{"formula": "Cr2GaC", "sg": "P63/mmc", "xc": "r²SCANh", "shear modulus (isotropic average) [GPa]": 98.9, "tensile modulus (isotropic) [GPa]": 235, "effective isotropic Poisson ratio": 0.189, "c11 [GPa]": 267, "c12 [GPa]": 77.9, "c13 [GPa]": 47.0}
{"formula": "A15 Ti₃Ir", "lab value": "a = 5.012 Å (experimental value quoted from ICSD 641115)", "xc": "PBE+D3", "a-axis lattice constant [Å]": 4.947}
{"formula": "ulexite (NaCaB₅O₆(OH)₆·5H₂O)", "xc": "r²SCANh", "calculated direct band gap [eV]": 6.79}
{"formula": "hexagonal La₅Ge₃ (lanthanum germanide)", "sg": "P6₃/mcm", "xc": "HSE06+D3", "formation energy per atom [eV per atom]": -0.85}